First-principles data

Within DFT (PBEsol), palmierite-type strontium orthovanadate is found to have a lattice parameter along the a axis of 5.582 Å, a unit cell dimension c of 20.05 Å, a ρ of 4.537 g cm⁻³, an average nearest-neighbor distance of 1.883 Å, a shortest center-to-vertex distance in the V coordination polyhedron of 1.696 Å and a distance from V to its farthest first-shell neighbor of 1.716 Å. As measured, Sr3V2O8 (R-3m) has a = 5.619, c = 20.105 Å (powder, 295 K, combined X-ray and neutron Rietveld refinement).

Within DFT (PBE), a 2D form of vanadium trichloride is found to have a lattice parameter along the a axis of 6.219 Å, an average nearest-neighbor distance of 2.383 Å, a geometric thickness (center to center of the outermost atoms) of 2.721 Å, a shortest center-to-vertex distance in the Cl coordination polyhedron of 2.383 Å and a distance from Cl to its farthest first-shell neighbor of 2.383 Å.

WMo3N4 (space group P-3m1) was studied in DFT (LDA), where its lattice parameter along the a axis equals 2.816 Å, its unit cell dimension c equals 11.26 Å, its ρ equals 11.34 g cm⁻³, its average nearest-neighbor distance equals 2.145 Å, its shortest center-to-vertex distance in the N coordination polyhedron equals 2.141 Å and its distance from N to its farthest first-shell neighbor equals 2.163 Å.

SiC (space group P63mc) was studied in DFT (r2SCAN), where its lattice parameter along the a axis equals 3.078 Å, its unit cell dimension c equals 40.28 Å, its ρ equals 3.225 g cm⁻³, its average nearest-neighbor distance equals 1.884 Å and its minimum Si–neighbor distance d_min equals 1.883 Å. Experimentally, SiC (moissanite (hexagonal), P63mc) has a density of 3.2 g/cm³.

Within DFT (PBEsol), orthorhombic TaNbAsP (space group Imm2) (+1.5% (010) biaxial strain) is found to have a lattice parameter along the a axis of 3.411 Å, a cell parameter along the b axis of 3.341 Å, a unit cell dimension c of 11.63 Å, a ρ of 9.513 g cm⁻³, an average nearest-neighbor distance of 2.555 Å and a shortest center-to-vertex distance in the P coordination polyhedron of 2.531 Å.

rhombohedral moly disulfide (+1% (0001) biaxial strain) was studied in PBE+D3(BJ), where its lattice parameter along the a axis equals 3.183 Å, its unit cell dimension c equals 17.87 Å, its ρ equals 5.086 g cm⁻³, its average nearest-neighbor distance equals 2.406 Å, its shortest center-to-vertex distance in the S coordination polyhedron equals 2.405 Å and its distance from S to its farthest first-shell neighbor equals 2.406 Å. Measurements on unstrained MoS2 (3R, R3m) find a density of 5.0098 g/cm³ (single crystal). Measurements on unstrained MoS2 (rhombohedral, R3m) find a = 3.16, c = 18.45 Å.

Within PBE+D3(BJ), HfSSe (space group P3m1) (at 1 GPa) is found to have a lattice parameter along the a axis of 3.638 Å, a unit cell dimension c of 5.825 Å, a ρ of 7.201 g cm⁻³, an average nearest-neighbor distance of 2.572 Å, a shortest center-to-vertex distance in the Hf coordination polyhedron of 2.528 Å and a distance from Hf to its farthest first-shell neighbor of 2.661 Å.

orthorhombic P₂TeO₈ (space group Pnnm) (+1.5% (001) biaxial strain) was studied in DFT (PBE), where its lattice parameter along the a axis equals 7.145 Å, its cell parameter along the b axis equals 7.873 Å, its unit cell dimension c equals 5.176 Å, its ρ equals 3.622 g cm⁻³, its average nearest-neighbor distance equals 1.586 Å and its shortest center-to-vertex distance in the O coordination polyhedron equals 1.457 Å.

orthorhombic MgZnSn₄O₁₀ (space group Amm2) (+1% (001) biaxial strain) was studied in DFT (r2SCAN), where its lattice parameter along the a axis equals 10.36 Å, its cell parameter along the b axis equals 3.984 Å, its unit cell dimension c equals 10.26 Å, its ρ equals 5.681 g cm⁻³, its average nearest-neighbor distance equals 2.017 Å and its shortest center-to-vertex distance in the Zn coordination polyhedron equals 1.954 Å.

monoclinic ordered Cd₀.₇₅Zn₀.₂₅Se (space group P2₁) (+1% axial strain in the [001] direction) was studied in DFT (r2SCAN), where its lattice parameter along the a axis equals 7.341 Å, its cell parameter along the b axis equals 6.916 Å, its unit cell dimension c equals 8.604 Å, its ρ equals 5.462 g cm⁻³, its average nearest-neighbor distance equals 2.556 Å and its shortest center-to-vertex distance in the Se coordination polyhedron equals 2.457 Å.

Within rev-vdW-DF2, orthorhombic Pb₄S₂SeTe (space group Pmm2) is found to have a lattice parameter along the a axis of 4.281 Å, a cell parameter along the b axis of 4.485 Å, a unit cell dimension c of 12.05 Å, a ρ of 7.890 g cm⁻³, an average nearest-neighbor distance of 2.830 Å and a shortest center-to-vertex distance in the Te coordination polyhedron of 3.062 Å.

monoclinic TaPtAs₂Br₂ (space group Pm) (+0.5% axial strain in the [010] direction) was studied in PBE+D3(BJ), where its lattice parameter along the a axis equals 5.901 Å, its cell parameter along the b axis equals 3.277 Å, its unit cell dimension c equals 7.463 Å, its ρ equals 8.488 g cm⁻³, its average nearest-neighbor distance equals 2.580 Å and its shortest center-to-vertex distance in the Ta coordination polyhedron equals 2.612 Å.

Within DFT (PBEsol), wurtzite GaN (space group P63mc) (+1.2% biaxial strain in the (11-20) plane) is found to have a lattice parameter along the a axis of 3.205 Å, a unit cell dimension c of 5.246 Å, a ρ of 6.019 g cm⁻³, an average nearest-neighbor distance of 1.952 Å, a shortest center-to-vertex distance in the Ga coordination polyhedron of 1.952 Å and a distance from Ga to its farthest first-shell neighbor of 1.968 Å. Measurements on unstrained GaN (P63mc) find a = 3.189, c = 5.185 Å (300 K). Measurements on unstrained GaN (wurtzite, P63mc) find a density of 6.1 g/cm³ (300 K).

tetragonal Pb₂HfZrO₆ (space group P4/mmm) (at 16 GPa) was studied in DFT (LDA), where its lattice parameter along the a axis equals 3.997 Å, its unit cell dimension c equals 7.997 Å, its ρ equals 10.14 g cm⁻³, its average nearest-neighbor distance equals 2.160 Å, its shortest center-to-vertex distance in the Zr coordination polyhedron equals 1.999 Å and its volume change equals -7.015 %.

Within DFT (PBEsol), rhombohedral TiNbCSi (space group R3m) is found to have a lattice parameter along the a axis of 3.049 Å, a unit cell dimension c of 19.84 Å, a ρ of 5.640 g cm⁻³ and an average nearest-neighbor distance of 2.270 Å.

ZnGeN2 (space group Ima2) (at 15 GPa) was studied in DFT (r2SCAN), where its lattice parameter along the a axis equals 5.499 Å, its cell parameter along the b axis equals 6.330 Å, its unit cell dimension c equals 5.157 Å, its ρ equals 6.143 g cm⁻³, its average nearest-neighbor distance equals 1.815 Å and its shortest center-to-vertex distance in the Zn coordination polyhedron equals 1.883 Å.

Within DFT (PBE), orthorhombic ordered Mg₀.₂Cd₀.₈Te (space group Imm2) is found to have a lattice parameter along the a axis of 4.670 Å, a cell parameter along the b axis of 23.32 Å, a unit cell dimension c of 6.589 Å, a ρ of 5.147 g cm⁻³, an average nearest-neighbor distance of 2.846 Å and a shortest center-to-vertex distance in the Cd coordination polyhedron of 2.864 Å.

Within DFT (PBE), tetragonal BaMnSb₂ (space group I4/mmm) (remark: not the ground state) is found to have a lattice parameter along the a axis of 4.484 Å, a unit cell dimension c of 24.62 Å, a ρ of 5.847 g cm⁻³, an average nearest-neighbor distance of 3.069 Å, a shortest center-to-vertex distance in the Mn coordination polyhedron of 2.754 Å and a distance from Mn to its farthest first-shell neighbor of 2.754 Å. In experiments on it, a = 4.53, c = 24.34 Å (D023).

tetragonal Mn₆CuAlC₂ (space group P4/mmm) was studied in DFT (PBEsol), where its lattice parameter along the a axis equals 3.764 Å, its unit cell dimension c equals 7.557 Å, its ρ equals 6.890 g cm⁻³ and its average nearest-neighbor distance equals 2.037 Å.

Within DFT (PBEsol), Tl3AsS3 (space group R3m) (at 1.5 GPa) is found to have a lattice parameter along the a axis of 9.291 Å, a unit cell dimension c of 6.846 Å, a ρ of 7.633 g cm⁻³, an average nearest-neighbor distance of 2.575 Å, a shortest center-to-vertex distance in the Tl coordination polyhedron of 2.988 Å and a distance from Tl to its farthest first-shell neighbor of 2.990 Å. Measurements on Tl3AsS3 (R3m) at ambient pressure find a = 9.571, c = 6.989 Å (single crystal, single-crystal diffraction). Measurements on Tl3AsS3 (ellisite, R3m) at ambient pressure find a density of 7.18 g/cm³ (calculated from X-ray cell).

Within DFT (PBEsol), tetragonal ordered Hf₀.₅Zr₀.₅S₂ (space group I4̄m2) (at 5 GPa) is found to have a lattice parameter along the a axis of 4.965 Å, a unit cell dimension c of 10.11 Å, a ρ of 5.305 g cm⁻³, an average nearest-neighbor distance of 2.481 Å and a ⟨d⟩ from the Zr site to its 6 NNs of 2.490 Å.

Within DFT (PBE), hexagonal Zr₃Si₃N₈ (space group P6̄) is found to have a lattice parameter along the a axis of 8.399 Å, a unit cell dimension c of 3.173 Å, a ρ of 4.026 g cm⁻³, an average nearest-neighbor distance of 1.845 Å, a shortest center-to-vertex distance in the Zr coordination polyhedron of 2.010 Å and a distance from Zr to its farthest first-shell neighbor of 2.121 Å.

orthorhombic Ni₂Cu₉As₃ (space group Amm2) was studied in DFT (PBE), where its lattice parameter along the a axis equals 4.184 Å, its cell parameter along the b axis equals 18.33 Å and its unit cell dimension c equals 4.651 Å.

monoclinic V₃Mn₃Sn₂ (space group Pm) (at 7.5 GPa) was studied in DFT (PBEsol), where its lattice parameter along the a axis equals 5.209 Å, its cell parameter along the b axis equals 4.204 Å, its unit cell dimension c equals 5.303 Å, its ρ equals 8.629 g cm⁻³, its average nearest-neighbor distance equals 2.403 Å and its shortest center-to-vertex distance in the V coordination polyhedron equals 2.267 Å.

La2LuTaO7 (space group Cmmm) was studied in DFT (PBE), where its lattice parameter along the a axis equals 7.497 Å, its cell parameter along the b axis equals 11.03 Å, its unit cell dimension c equals 3.914 Å, its ρ equals 7.650 g cm⁻³ and its average nearest-neighbor distance equals 2.159 Å.

rhombohedral bismuth iron oxide (-1.5% (0001) biaxial strain) was studied in DFT (PBEsol), where its lattice parameter along the a axis equals 5.462 Å, its unit cell dimension c equals 13.82 Å, its ρ equals 8.727 g cm⁻³, its average nearest-neighbor distance equals 2.002 Å, its shortest center-to-vertex distance in the Bi coordination polyhedron equals 2.312 Å and its distance from Bi to its farthest first-shell neighbor equals 2.411 Å. In experiments on unstrained BiFeO3 (rhombohedral R3c), the density is 8.33 g/cm³ (powder, X-ray density, XRD Rietveld). In experiments on unstrained BiFeO3 (rhombohedral perovskite, R3c), a = 5.581, c = 13.876 Å (298 K).

Within DFT (PBEsol), rhombohedral Li₂TiWO₆ (space group R3) (at 3 GPa) is found to have a lattice parameter along the a axis of 5.034 Å, a unit cell dimension c of 13.84 Å, a ρ of 5.601 g cm⁻³, an average nearest-neighbor distance of 1.885 Å, a shortest center-to-vertex distance in the Li coordination polyhedron of 2.052 Å and a distance from Li to its farthest first-shell neighbor of 2.203 Å.

Within DFT (PBEsol), copper is found to have a lattice parameter along the a axis of 3.578 Å, a ρ of 9.217 g cm⁻³ and an average nearest-neighbor distance of 2.530 Å. When it is measured, a = 3.615 Å (polycrystal, electropolished, commercial-purity copper M1, X-ray diffraction) and the density is 8.93 g/cm³ (cubic, 298 K).

trigonal InGa₄AlAs₆ (space group P3m1) was studied in DFT (PBEsol), where its lattice parameter along the a axis equals 4.039 Å, its unit cell dimension c equals 20.04 Å, its ρ equals 5.104 g cm⁻³, its average nearest-neighbor distance equals 2.469 Å, its shortest center-to-vertex distance in the As coordination polyhedron equals 2.451 Å and its distance from As to its farthest first-shell neighbor equals 2.628 Å.

Within DFT (PBEsol), Ba2FeNbO6 (space group P4/mmm) (+0.8% biaxial strain in the (110) plane) is found to have a lattice parameter along the a axis of 3.998 Å, a unit cell dimension c of 8.308 Å, a ρ of 6.495 g cm⁻³, an average nearest-neighbor distance of 2.140 Å, a shortest center-to-vertex distance in the Ba coordination polyhedron of 2.765 Å and a distance from Ba to its farthest first-shell neighbor of 3.005 Å.

Within DFT (PBEsol), metallic silver (at 9 GPa) is found to have a lattice parameter along the a axis of 3.968 Å, a ρ of 11.47 g cm⁻³, an average nearest-neighbor distance of 2.806 Å, a shortest center-to-vertex distance in the Ag coordination polyhedron of 2.806 Å, a distance from Ag to its farthest first-shell neighbor of 2.806 Å and a volume change of -6.135 %. Experiment gives Ag (Fm-3m) at ambient pressure a density of 10.5 g/cm³ (bulk). Experiment gives Ag (fcc, Fm-3m) a = 4.09 Å (in calcined multiphase oxide composite powder, XRD Rietveld refinement).

trigonal GaAlNAs (space group P3m1) was studied in DFT (PBEsol), where its lattice parameter along the a axis equals 3.520 Å, its unit cell dimension c equals 5.985 Å, its ρ equals 4.799 g cm⁻³, its average nearest-neighbor distance equals 2.084 Å, its shortest center-to-vertex distance in the Ga coordination polyhedron equals 1.969 Å and its distance from Ga to its farthest first-shell neighbor equals 1.969 Å.